Computed values

With LDA, we obtain for Cu<sub>2</sub>MnSiS<sub>3</sub>Se [Cm] (at a pressure of 5 GPa) a max. atomic spin moment m<sub>s</sub> of 4.044 μB.

Calculations on CaSb2RuO6 [R3] with HSE06 (remark: doubtful) yield a max. atomic spin moment m<sub>s</sub> of 1.343 μB.

Calculations on MnO [P63mc] (on the lattice of CdO) with HSE06 yield a max. atomic spin moment m<sub>s</sub> of 4.603 μB. In experiments on unstrained MnO (Fm-3m), the ordered moment is 5 μB (for Mn, neutron diffraction).

With r²SCAN, we obtain for MnCoPd<sub>2</sub>Ni<sub>8</sub> [P-1] (+2.4% biaxial strain in (001), no Poisson relaxation) a max. atomic spin moment m<sub>s</sub> of 3.894 μB, an E<sub>strained</sub> − E<sub>unstrained</sub> of 17.04 meV/atom and a mean in-plane stress σ<sub>∥</sub> (positive = tensile) of 8.883 GPa.

Calculations on Na<sub>2</sub>Mn<sub>3</sub>Cl<sub>8</sub> [R-3m] (collinear up-up-down state) with AM05 yield a max. atomic spin moment m<sub>s</sub> of 4.482 μB and a relative total energy (ferromagnetic start = 0) of -10.94 meV per Mn atom.

With HLE16, we obtain for LiLa<sub>2</sub>RuO<sub>6</sub> [C2/m] (biaxial ε<sub>∥</sub> = -1.2%, (001) plane) a max. atomic spin moment m<sub>s</sub> of 2.055 μB. Experiment gives unstrained LiLa2RuO6 (P21/c) an ordered moment of 2.2 μB (powder, for Ru, neutron diffraction).

Calculations on CaCoF<sub>5</sub> [C2/m] (biaxial ε<sub>∥</sub> = -3%, (001) plane) with PBEsol yield a max. atomic spin moment m<sub>s</sub> of 3.027 μB, an E<sub>strained</sub> − E<sub>unstrained</sub> of 21.54 meV/atom and a mean in-plane stress σ<sub>∥</sub> (positive = tensile) of -7.872 GPa.

With N12-SX, we obtain for AcCuTeO<sub>6</sub> [P312] a max. atomic spin moment m<sub>s</sub> of 1.054 μB.

With PBEsol+SOC, we obtain for Eu<sub>2</sub>Zn<sub>7</sub>Al [P-4m2] (+2% [110] uniaxial strain) a max. atomic spin moment m<sub>s</sub> of 6.442 μB and a maximum on-site orbital magnetic moment (absolute value) of 0.473 μB.

With HSE06, we obtain for RaMnTeO6 [P312] (at 4 GPa) a max. atomic spin moment m<sub>s</sub> of 2.915 μB.

Calculations on MnAlBSnO6 [R3] with r²SCANh yield a max. atomic spin moment m<sub>s</sub> of 4.537 μB.

Calculations on CrSiO3 [Pmma] (on the lattice of ZnSiO3) with rev-vdW-DF2 yield a max. atomic spin moment m<sub>s</sub> of 3.576 μB.